{"formula": "monoclinic lithium trihydrogen selenite", "sg": "Pc, monoclinic", "xc": "vdW-DF3-opt2", "lattice constant a [Å]": 5.432, "lattice constant b [Å]": 7.846, "lattice constant c [Å]": 7.058, "cell angle β [degrees]": 122.21}
{"formula": "orthorhombic CsGdCdSe3", "sg": "Cmcm, orthorhombic", "xc": "LDA", "lattice constant a [Å]": 4.198, "lattice constant b [Å]": 15.436, "lattice constant c [Å]": 10.886, "experiment": "a = 4.278, b = 15.832, c = 11.155 Å (153 K, diffraction, on the paper's own axes)"}
{"formula": "trigonal (NH4)6Sb4(SO4)3F12", "sg": "P3, trigonal", "xc": "RPBE", "remark": "it relaxed far from the starting structure", "lattice constant a [Å]": 18.470, "lattice constant c [Å]": 7.906, "experiment": "a = 17.104, c = 7.543 Å (trigonal, single crystal, 298 K, X-ray diffraction)"}
{"formula": "trigonal Rb3Sb2Br9", "sg": "P-3m1, trigonal", "xc": "revPBE+D3", "lattice constant a [Å]": 7.827, "lattice constant c [Å]": 9.685, "experiment": "a = 7.939, c = 9.718 Å (diffraction)"}